Calculated properties

silicon carbide (space group C2/c, #15) by PET-OMAD-S (machine-learned potential) → cell volume per atom 11 Å3/atom; vs experiment: SiC (R3m): volume 10.36 Å³/atom (diffraction)
silver(I) iodide (space group Pm-3m, #221) by PBE (remark: doubtful) → DOS within ~0.2 eV of EF 0.031 states/eV per atom
WMoS2Se2 (space group P-6m2), +1% biaxial strain in the (0001) plane, other dimensions held by PBE+D3(BJ) (remark: doubtful) → ε∞ (isotropic average) 13.05
ScLuY2O6 (space group P-6m2, #187) by SevenNet-l3i5 (machine-learned potential) (remark: without LO-TO splitting) → highest Γ-point phonon frequency 607 cm⁻¹
SnNbPb2O6 (space group P4/mmm, #123) by PBEsol → formation energy per atom -1.7 eV per atom
indium(III) arsenide by B3PW91 → theoretical bandgap 0.3 eV; vs experiment: band gap 0.36 eV (cubic, 300 K)
SrCaTi2O6 (space group P4mm), +1.2% biaxial strain in the (001) plane by r2SCAN (remark: doubtful) → cell volume per atom 12 Å3/atom
TiSeTe, freestanding sheet by rVV10 (remark: doubtful: it includes the strain energy of another functional's geometry) → formation energy per atom -0.8 eV per atom